DFT results

formula  space group  functional  remark  result  measured
Mn2Ti5N8  I4/mmm, No. 139  r²SCAN  -  maximum local magnetic moment 3.22 Bohr magnetons; spontaneous magnetization 0.56 T; unsigned degree of spin polarisation at E_F 8 %; energetic preference for ferromagnetism over the lowest-lying alternative ordering 41 meV per magnetic atom  -
Li8MnCr(PO4)2P2  P-4  HSE  -  calculated minimum direct energy gap 1.45 eV; ρ 2.65 g/cm³; decomposition energy (negative if stable) 53 meV/atom  -
BaSb2  P21/m, No. 11  HSE06 with spin-orbit coupling  -  calculated bandgap 0.00 eV  -
IrSF  Pmmn, No. 59  r2SCAN+rVV10  -  atomic volume 15.1 Å3/atom  -
orthorhombic LuNiO3  -  r2SCAN+U  -  calculated bandgap 0.00 eV  -
B1 ThSb  -  r2SCAN+rVV10  -  atomic volume 32.0 Å3/atom  volume 31.52 Å³/atom (diffraction)
(210) Sr21Bi8Br18 surface  Fm-3m, No. 225  r²SCAN  may be polar  E_surf 0.41 J/m2  -
HfTi7  P63/mmc, No. 194  r²SCAN  -  G 39 GPa; elastic modulus 104 GPa  -
CuIrO2  Cm, No. 8  r²SCAN  -  ρ 10.89 g/cm³; decomposition energy (negative if stable) 69 meV/atom; cohesive energy 4.85 eV per atom; density of states at the Fermi energy 0.47 per eV per atom  -
FePd3GaAl3  R3m, No. 160  r²SCAN  -  maximum local magnetic moment 2.13 Bohr magnetons; spontaneous magnetization 0.00 T; unsigned degree of spin polarisation at E_F 0.00 %; energetic preference for ferromagnetism over the lowest-lying alternative ordering -45 meV per magnetic atom  -
Ni2GaAlS5  P63mc, No. 186  r²SCAN  -  ρ 3.72 g/cm³; decomposition energy (negative if stable) 1 meV/atom; cohesive energy 4.19 eV per atom  -
Zn2SeS  Pna21  r2SCAN+rVV10  -  calculated bandgap 2.33 eV  -
Ge3Se4  P21/m, No. 11  r2SCAN+rVV10  -  atomic volume 25.2 Å3/atom  -
InBi  Pnnm, No. 58  GGA-PBEsol  -  ρ 7.61 g/cm³; decomposition energy (negative if stable) 84 meV/atom; density of states at the Fermi energy 0.12 per eV per atom  -
La2NiInO6  P21/c, No. 14  r²SCAN  -  ρ 7.04 g/cm³; decomposition energy (negative if stable) 38 meV/atom; cohesive energy 5.80 eV per atom  -
Ca4TiO5  Cmcm, No. 63  r2SCAN+U  -  atomic volume 13.0 Å3/atom  -